[DFT-LDA] NiO (nickel oxide) [R3̄m]: average volume per atom = 8.4 A^3/atom [observed: NiO (Fm-3m): volume 9.11 Å³/atom (diffraction)]
[PET-OMat-S (machine-learned potential)] Sn3Ge3N8 [R3]: average volume per atom = 13.6 A^3/atom
[DFT (PBE)] LiCa4GaAs4 [Cm]: average volume per atom = 24.5 A^3/atom
[r2SCAN meta-GGA] Co₂IrPd₂Si₅ (cobalt iridium palladium silicide) [P4mm], at 6 GPa: average volume per atom = 12.1 A^3/atom
[r2SCAN meta-GGA] Y₂Sc₅N₇ (yttrium scandium nitride) [R3̄m], -0.75% (0001) biaxial strain: average volume per atom = 12.2 A^3/atom
[DFT (PBEsol)] HfZrTi₂O₈ (hafnium zirconium titanium oxide) [Pmm2]: average volume per atom = 10.3 A^3/atom
[MACE-MPA-0 (machine-learned potential)] SrHfBi₂Sb₄ (strontium hafnium bismuth antimonide) [P4/mmm], at 2 GPa: average volume per atom = 27.2 A^3/atom
[MACE-MPA-0 (machine-learned potential)] IrSi (iridium silicide) [F4̄3m], at 12 GPa: average volume per atom = 18.0 A^3/atom [observed: IrSi (Pnma) at ambient pressure: volume 13.99 Å³/atom (diffraction)]
[DFT (PBE)] Cd₅PbS₆ (cadmium lead sulfide) [Cm]: average volume per atom = 27.6 A^3/atom
[SevenNet-0 (machine-learned potential)] Zr₆NiTe₂ (zirconium nickel telluride) [P6̄2m]: average volume per atom = 21.4 A^3/atom
[PET-OMat-S (machine-learned potential)] HfZr₃O₈ (hafnium zirconium oxide) [Amm2], +1.5% (010) biaxial strain: average volume per atom = 11.7 A^3/atom
[SevenNet-0 (machine-learned potential)] SrGeTeO₆ [P312]: average volume per atom = 14.0 A^3/atom [observed: volume 13.34 Å³/atom (diffraction)]
[DFT (PBEsol)] alpha-AlTi₃C₂, -1.5% (0001) biaxial strain: average volume per atom = 12.2 A^3/atom
[PET-MAD-S 1.6 (machine-learned potential)] Sn₉Si₇ (tin silicide) [Pm]: average volume per atom = 28.2 A^3/atom
[r2SCAN meta-GGA] Zr₂MoRu₃Si₃ (zirconium molybdenum ruthenium silicide) [Amm2]: average volume per atom = 15.2 A^3/atom
[PBE+U] Na₂CrV₃O₈ (sodium chromium vanadium oxide) [P1]: average volume per atom = 12.1 A^3/atom